Computed values

W2Cu (Fm-3m)
functional: EAM (force field)
remark: without LO-TO splitting
highest phonon wavenumber at q = 0 (without LO–TO splitting): 248 cm⁻¹

ThPdSn (F-43m)
functional: DFT (LDA)
remark: without LO-TO splitting
highest phonon wavenumber at q = 0 (without LO–TO splitting): 143 cm⁻¹

tetragonal Mg2SnZrS2O4 (I4/m)
functional: MACE-MPA-0 (machine-learned potential)
remark: without LO-TO splitting
highest phonon wavenumber at q = 0 (without LO–TO splitting): 765 cm⁻¹

monoclinic SiGe (P2_1/m), (001) biaxial strain, ε = +2.4%
functional: CHGNet 0.3.0 (machine-learned potential)
remark: without LO-TO splitting
highest phonon wavenumber at q = 0 (without LO–TO splitting): 336 cm⁻¹
experiment: Si0.5Ge0.5 (diamond-type random alloy, Fd-3m): highest zone-centre phonon = 490 cm⁻¹ (film, 300 K, Raman scattering)